Computed values

r2SCAN predicts that L12 TiRh3 has an atomic volume of 13.9 Å³/atom. Experiment gives it a volume of 13.96 Å³/atom (diffraction).
PBEsol gives 2H-SiC (at 1.5 gigapascals) an atomic volume of 10.3 Å³/atom. In experiments on SiC (P63mc) at ambient pressure, the volume is 10.34 Å³/atom (diffraction).